Simulation summary

crystal & symmetry & case & method & result & expt. \\
\hline
Sr$_{2}$Se$_{3}$ & P$\bar{1}$, no. 2 & - & r2SCAN+rVV10 & K$_{0}$ 44 GPa & - \\
FeGa$_{2}$Se$_{4}$ & P$\bar{4}$2m, no. 111 & double counting: following, bands: r2scan, kelvin: 600 & r2SCAN+DMFT at 600 K & minimum of the magnetic-ion character at the VBM and at the CBM (DMFT, 0 if gapless or if the gap is set by a wide band) 0.00 % & - \\
MgAlCrO4 & Imma & - & HSE06 & calculated minimum direct band gap 5.28 eV; D$_{calc}$ 4.03 g/cm³; signed distance to the hull of all other phases (positive above) 2 meV atom⁻¹ & - \\
Ba$_{3}$Ti$_{3}$O$_{8}$ & P4/mmm, no. 123 & - & r²SCAN & formation enthalpy -3.25 eV/atom & - \\
LiMgPtGe & F-43m & - & r²SCAN & shear elastic modulus 41 GPa; elastic modulus 109 GPa & - \\
ScAlCO & P6$_{3}$mc, no. 186 & - & AFQMC on the volume (with the RPA's size correction) & B$_{AFQMC}$ 190 GPa; volume from auxiliary-field quantum Monte Carlo 11.60 Å³ per atom; auxiliary-field quantum Monte Carlo correction to the volume 0.0 % & ScAlCO (R-3m): volume = 11.55 Å³/atom (293 K, diffraction) \\
osarsite (OsAsS) & P2$_{1}$/c, no. 14 & - & r²SCAN & K$_{0}$ 184 GPa & - \\
Sr$_{2}$GaTaO$_{6}$ & I4/m, no. 87 & - & HSE06 & calculated minimum direct band gap 5.69 eV & - \\
ScPt$_{7}$Si$_{2}$ & I4/mmm, no. 139 & - & r²SCAN & K$_{0}$ 223 GPa & - \\
Li$_{4}$Ca$_{3}$Si$_{2}$N$_{6}$ & C2/m, no. 12 & - & diffusion Monte Carlo on cohesion (with LDA's fixed nodes, against r2SCAN) & cohesive energy correction ΔE$_{coh}$ from diffusion quantum Monte Carlo -0.01 eV/atom & - \\
Li$_{2}$BaSiS$_{4}$ & I$\bar{4}$2m, no. 121 & - & r²SCAN & K$_{0}$ 44 GPa & - \\
NiZnAl$_{4}$ & I4$_{1}$/amd, no. 141 & - & r²SCAN & tensile strain at maximum stress 36 %; ideal tensile strength in the [001] direction 20.05 GPa & - \\
NaAsF$_{6}$ & Fm$\bar{3}$m, no. 225 & - & r²SCAN & formation enthalpy -2.57 eV/atom & - \\
Li2ZrTeO6 & R3 & - & HSE06 & net magnetic moment μ 0.00 μB per atom & - \\
CeCoSi$_{3}$ & I4mm, no. 107 & - & GGA-PBEsol & formation enthalpy -0.78 eV/atom & - \\
MnCu2Ag & Fm-3m & double counting: fixed, bands: r2scan, kelvin: 600 & r2SCAN+DMFT at 600 K with a fixed double counting & minimum of the magnetic-ion character at the VBM and at the CBM (DMFT, 0 if gapless or if the gap is set by a wide band) 0.00 %; DMFT average long-lived local moment per Mn atom 3.62 Bohr magnetons & - \\
ZnSc$_{3}$N$_{2}$ & P6$_{3}$/mmc, no. 194 & - & r²SCAN & D$_{calc}$ 4.42 g/cm³; signed distance to the hull of all other phases (positive above) 97 meV atom⁻¹; atomisation energy per atom 5.35 eV/atom; density of states at the Fermi level 0.50 per eV per atom & - \\
AgBiTe$_{2}$ & R$\bar{3}$m, no. 166 & - & G0W0@HSE06 with spin-orbit coupling & E$_{inv}$ (G0W0, negative for inverted bands) 0.47 eV; energy margin of the topological classification (G0W0) 0.47 eV & - \\
Ag$_{2}$Cr$_{2}$O$_{7}$ & P$\bar{1}$, no. 2 & - & HSE06 & calculated band gap 2.45 eV & - \\
Hf$_{5}$TiC$_{6}$ & C2/m, no. 12 & - & r²SCAN & mean atomic volume 12.1 Å³ per atom & - \\
BaN$_{2}$(10$\bar{1}$) surface & C2/c, no. 15 & - & r²SCAN & ionisation energy 1.62 eV & - \\
HgCd$_{4}$S$_{5}$(11$\bar{2}$0) surface & R3m, no. 160 & - & r2SCAN+rVV10 & ionisation energy 6.09 eV & - \\
Fe$_{3}$Ir$_{8}$(112) surface & C2/m, no. 12 & - & r2SCAN+rVV10 & work function 5.10 eV & - \\
AsTeSe$_{2}$ & P1, no. 1 & - & diffusion Monte Carlo on cohesion (with LDA's fixed nodes) & cohesive energy E$_{coh}$ from diffusion quantum Monte Carlo 2.59 eV/atom & - \\
CuFeO$_{3}$ & R$\bar{3}$, no. 148 & - & r2SCAN+U+rVV10 & D$_{calc}$ 5.73 g/cm³; signed distance to the hull of all other phases (positive above) 75 meV atom⁻¹ & - \\
Mg5Se4S & R-3m & - & r²SCAN & K$_{0}$ 69 GPa & - \\
BaFe2O4 & Cmc21 & - & r²SCAN & shear elastic modulus 32 GPa; elastic modulus 84 GPa & - \\
Mg2MnF6 & P-31m & - & r2SCAN+DMFT at 600 K, paramagnetic & maximum instantaneous local moment along a single axis (DMFT) 4.94 Bohr magnetons; largest long-lived local moment of the paramagnet along a single axis from dynamical mean-field theory 4.93 Bohr magnetons; DMFT band gap in the paramagnetic phase 7.2 eV & - \\
ScAlO$_{3}$ perovskite & - & - & r2SCAN, at 300 K with vibrations & equilibrium volume at 300 K (r2SCAN + phonons) 9.40 Å³ per atom & volume = 9.30 Å³/atom (293 K, diffraction) \\
PbZrO4 & Cmmm & - & r²SCAN & mean atomic volume 13.5 Å³ per atom & - \\
Co$_{6}$Si$_{2}$B & P$\bar{6}$2m, no. 189 & - & r²SCAN & net magnetic moment μ 0.00 μB per atom & - \\
Mn$_{3}$OF$_{5}$ & C2/m, no. 12 & - & r2SCAN+U & mean atomic volume 12.5 Å³ per atom & - \\